DFT results

At the HSE06 level, SrCaSn [Pnma] shows a calculated smallest direct band-gap energy E_g,dir of 0.66 eV, a density of 3.88 g/cm^3 and a signed distance to the hull of all other phases (positive above) of -34 meV/atom.
According to HSE06, defect chalcopyrite zinc aluminum telluride has a calculated smallest direct band-gap energy E_g,dir of 2.53 eV.
According to vdW-DF3-opt2, InSnSeCl [Cmcm] has a calculated smallest direct band-gap energy E_g,dir of 0.33 eV.
According to HSE06+D3, Zr3Po3Cl14 [P2] has a calculated smallest direct band-gap energy E_g,dir of 1.93 eV and a density of 4.07 g/cm^3.
At the HSE06 level, La(OH)Se [P21/m] shows a calculated smallest direct band-gap energy E_g,dir of 3.61 eV.
According to HSE06, Li2B2S5 [Cmcm] has a calculated smallest direct band-gap energy E_g,dir of 3.50 eV.
At the HSE06 level, GeAsSe [Cmc2_1] shows a calculated smallest direct band-gap energy E_g,dir of 1.65 eV.
According to HSE06, Rb2Al2Sb2O7 [P-3m1] has a calculated smallest direct band-gap energy E_g,dir of 4.86 eV, a density of 4.04 g/cm^3 and a signed distance to the hull of all other phases (positive above) of -55 meV/atom.
According to HSE06, RbK4Bi2 [R-3m] has a calculated smallest direct band-gap energy E_g,dir of 0.07 eV.
At the HSE06 level, Rb3PdF5 [Pnma] shows a calculated smallest direct band-gap energy E_g,dir of 3.95 eV.
At the HSE06 level, BaH2S2 [Cmc21] shows a calculated smallest direct band-gap energy E_g,dir of 4.56 eV.
At the HSE06 level, tin diiodide (SnI2) [Pmmn] shows a calculated smallest direct band-gap energy E_g,dir of 1.95 eV. As measured, SnI2 (layered 2H-PbI2 type (1T) monolayer, P-3m1) has a band gap of 2.9 eV (monolayer, film, scanning tunnelling spectroscopy).
At the r2SCAN+rVV10 level, calcium azide (Ca(N3)2) [Fddd] shows a calculated smallest direct band-gap energy E_g,dir of 3.91 eV.
At the HSE06 level, NaCaSb [Pnma] shows a calculated smallest direct band-gap energy E_g,dir of 1.78 eV.
At the HSE06 level, magnesium chloride fluoride (MgClF) [P4/nmm] shows a calculated smallest direct band-gap energy E_g,dir of 6.40 eV.
According to HSE06, Rb2HfF6 [Fm-3m] has a calculated smallest direct band-gap energy E_g,dir of 9.35 eV.